How well do first-principles methods describe Pb2Mo(PO4)(P2O7) (P21/c)?

Volume
- calculated, r²SCAN+U: 13.58 Å³/atom
- measured: 13.40 Å³/atom (294 K, diffraction)